DFT results

When OsSe2 (Pa-3) is measured, a = 5.94 Å (C2 (pyrite type), diffraction).
Task: estimate the r²SCAN+D3 result for OsSe2 (Pa-3).
Answer: a-axis length 5.951 Å

Experiment gives Zn2BaAs2 (Pnma) a = 10.01, b = 4.246, c = 10.91 Å (diffraction, on the paper's own axes).
Task: estimate the BEEF-vdW result for α-Zn2BaAs2 (Pnma).
Answer: a-axis length 10.201 Å, b lattice parameter 4.312 Å and cell length c 11.045 Å